[LDA] monoclinic dimagnesium silicate (Mg2SiO4) (space group C2/m, monoclinic): conduction-band effective mass = 0.37 m_e
[OFR2] tetragonal InCoRhTi (space group I-4m2, tetragonal): average DOS within approximately ±0.4 eV of the Fermi level = 0.423 states/eV per atom, maximum site-projected spin moment = 1.233 μ_B
[MS-PBEl] monoclinic Pt5Cr (space group Pm, monoclinic), +2.4% [010] uniaxial strain: magnetization M = 0.0 μB/atom
[MS0] orthorhombic antiperovskite Sr3SiO, under +6.75% shear between [010] and [001]: computed smallest valence-to-conduction band gap at the same k-point = 0.745 eV [lab value: Sr3SiO (Pnma): optical gap = 0.84 eV (from a Tauc plot for a direct gap, at room temperature, by diffuse reflectance, on a pressed powder)]
[PET-OMat-S (machine-learned potential)] HfLi4Zn (space group F-43m): mean atomic volume = 16 Å³ per atom
[r²SCAN] tetragonal SnVS4 (space group I-4, tetragonal): average DOS within approximately ±0.2 eV of the Fermi level = 0.401 states/eV per atom
[LDA] monoclinic C7H6N2 (space group P21, monoclinic), pressurized to 1.5 GPa (remark: doubtful): orientationally averaged effective hole mass (harmonic average) = 5.115 m_e
[GGA-PBEsol] hexagonal barium difluoride (BaF2) (space group P63/mmc, hexagonal): mean atomic volume = 16 Å³ per atom [lab value: BaF2 (Fm-3m): volume = 19.86 Å³/atom (diffraction)]
[PBEsol+DMFT] orthorhombic In2Au3Pd3 (space group Pmmm, orthorhombic): max. long-lived d moment (PM state) = 0.018 μ_B, max. d-shell μ_inst = 0.667 μ_B, m*/m_band = 1.017
[mBEEF] tetragonal CoSmSi (space group P4/nmm, tetragonal): average DOS within approximately ±0.2 eV of the Fermi level = 1.763 states/eV per atom, spin polarization P close to the Fermi level = 73.01 %, maximum site-projected spin moment = 5.621 μ_B
[PET-OMAD-S (machine-learned potential)] rhombohedral Ga5InBSb7 (space group R3m, rhombohedral): formation energy = 0.0 eV per atom
[rVV10] monoclinic C28H22O2S4 (space group P21/c, monoclinic), pressurized to 0.5 GPa: orientationally averaged effective hole mass (harmonic average) = 1.384 m_e